| Compound | Symmetry | Case | experimental value | Functional | Remark | Result |
|---|---|---|---|---|---|---|
| InO3H3 | R-3, no. 148 | with r2SCAN cell and atomic positions | InO3H3 (Im-3): band gap 5.17 eV | DD-r2SCANH with spin-orbit coupling | - | calculated minimum direct band gap 6.61 eV |
| Cu2BaGeS4 | P3121, no. 152 | with r2SCAN cell and atomic positions | band gap 2.47 eV (powder) | DD-RSH-CAM with spin-orbit coupling | - | calculated minimum direct band gap 3.13 eV |
| wolframite-type MoMnO4 | - | - | MoMnO4 (C2/m): static permittivity 8.5 (ceramic, microwave frequency) | HSE06+D3 | D3 may have made this false | static k value 16.5 |
| orthorhombic W3Al2O12 | - | - | - | optB88-vdW | - | unit-cell parameter a 12.609 Å; unit-cell parameter b 9.124 Å; length of lattice vector c 9.198 Å |
| chalcopyrite InCuTe2 | - | - | volume 29.33 Å³/atom (diffraction) | r2SCANh | - | V/N 30.2 Å^3/atom |
| crednerite MnCuO2 | - | - | - | HSE06+D3 | - | elastic tensor component C33 416 GPa; elastic tensor component C44 25.3 GPa; elastic tensor component C66 50.1 GPa |
| Ga2BaGe2O8 | P21/c, no. 14 | - | volume 15.61 Å³/atom (diffraction) | PBE+D3 | - | V/N 15.9 Å^3/atom |
| SiI4 | Pa-3 | - | volume 42.98 Å³/atom (diffraction) | RPBE | it relaxed far from the starting structure | V/N 77.3 Å^3/atom |
| Ba(N3)2 | P21/m | - | - | revPBE | - | calculated minimum direct band gap 3.88 eV |
| beta1-Ni3Si | - | - | - | r2SCAN+rVV10 | - | bulk modulus 248 GPa |
| zincblende InP | - | - | bulk modulus 72.3 GPa (zincblende) | PBEsol, Reuss's bound at 300 K, on the crystal relaxed again in that | - | bulk modulus 65 GPa |
| VOCl | Pmmn | - | a = 3.295 Å (powder X-ray Rietveld refinement, on the paper's own axes) | r2SCAN+D3 | - | unit-cell parameter a 3.291 Å; unit-cell parameter b 3.746 Å; length of lattice vector c 7.903 Å |